First-principles data

DFT (PBEsol) run on SrCdZn2In (Imm2) (remark: without LO-TO splitting) finished: highest optical phonon frequency at Γ = 176 1/cm
HSE06 hybrid DFT run on La2NiP2 (I4/mmm, No. 139), (100) biaxial strain, ε = +3% (remark: without LO-TO splitting) finished: highest optical phonon frequency at Γ = 358 1/cm
DFT-LDA run on TiZr (P21/m), on the lattice of TiTa (remark: doubtful) finished: mean carrier speed at the Fermi energy = 2.515 10⁵ m/s
DFT (PBEsol) run on Cs2Ca2AsP (P4mm, No. 99) finished: bulk modulus B0 = 23 GPa
r2SCAN meta-GGA run on NaLiZrF6 (P312, No. 149) finished: E_f = -3.65 eV atom⁻¹
DFT (PBEsol) run on Zr2TiAg (P4/mmm, No. 123), in the unit cell of Zr2TiCu finished: lowest optical phonon frequency at Γ (imaginary shown as negative) = 118.7 1/cm
PET-OMat-S (machine-learned potential) run on Pt2MgGa (P4/mmm, No. 123) finished: C44 = 62.56 GPa, Poisson's ratio from the Hill-averaged bulk and shear moduli = 0.334, longitudinal wave velocity of the polycrystalline aggregate = 4.034 km/s, speed of sound (shear waves, polycrystal) = 2.013 km/s, elastic Debye temperature θD = 269.1 K
r2SCAN meta-GGA run on Rb2CaCl2I2 (I4/mmm), at 6 GPa (remark: without LO-TO splitting) finished: highest optical phonon frequency at Γ = 404 1/cm
r2SCAN meta-GGA run on HfTi2Fe3Al6 (Imm2) finished: mass per unit volume = 6.072 g cm⁻³, average nearest-neighbor distance = 2.575 Å, lattice parameter along the a axis = 4.265 Å, lattice constant b = 12.79 Å, c = 6.051 Å, mean Fe–neighbor distance (14 nearest neighbors) = 2.789 Å
rVV10 run on Ti2S2SeTe (P3m1, No. 156) finished: V/N = 22.6 A^3/atom
r2SCAN meta-GGA run on WNi4 (I4/mmm) finished: V/N = 11.7 A^3/atom [lab value: WNi4 (I4/m): volume = 11.67 Å³/atom (diffraction)]
DFT-LDA run on NiSbSe (Pmn2_1, No. 31) finished: V/N = 18.6 A^3/atom [lab value: NiSbSe (P213): volume = 18.79 Å³/atom (diffraction)]